Simulation summary

Compound  Space group  Case  Functional  Remark  Result  lab value
Al3InN4  Amm2  Imm2 order  GGA-PBE  -  calculated band gap 1.83 eV  -
S₆SeSn₂TaTeV  P3m1  (0001) in-plane biaxial strain of +1.6%  r²SCAN  doubtful: it includes the strain energy of another functional's geometry  E_strained − E_unstrained 12.40 meV per atom  -
MoS₃SeW  Cm  sheared by +2.25% between the [001] and [010] axes  GFN1-xTB (tight binding)  doubtful: it relaxed to a cell whose proportions differ from the given one's by over 8%  calculated band gap 1.48 eV  -
defect chalcopyrite CdGa₂Se₄  -  (110) in-plane biaxial strain of -0.75%  GGA-PBE  -  calculated band gap 1.32 eV  unstrained CdGa2Se4 (I-4): band gap = 2.43 eV
4H-Si  -  -  HSE06  -  calculated direct gap E_g,dir 2.075 eV  Si (diamond, Fd-3m): smallest direct gap = 3.4 eV (approximate)
O₄Pb₃Zn  P4mm  lattice parameters set to ZnSn₃O₄ values  PBE0@PBE  -  calculated band gap 2.72 eV  -
O₉Sr₃Ti₂Zr  P3̄m1  sheared by +1.5% between the [112̄0] and [0001] axes  rigid-ion Morse (force field)  -  E_strained − E_unstrained 0.792 meV per atom; shear stress 1.321 GPa  -
NbO₄Y  P4̄m2  -  HSE03  -  calculated band gap 2.85 eV  NbO4Y (C2/c): optical gap = 4.1 eV (absorbance spectrum)
BAl3P2As2  P3m1  -  GGA-PBEsol  -  speed of sound (shear waves, polycrystal) 3.820 km/s; Debye temperature derived from elastic moduli 471.2 K  -
B₂CoFe₂Mn  Cm  (001) in-plane biaxial strain of -0.8%  r²SCAN  -  calculated band gap 0.00 eV  -
AsIn₂SbSe₃Te₃  -  free-standing 2D crystal  GGA-PBEsol  -  formation enthalpy -0.19 eV/atom  -
B1 CdS  -  under 3 GPa  r²SCAN  doubtful: it includes the strain energy of another functional's geometry  enthalpy relative to the wurtzite phase -5.80 meV per atom  -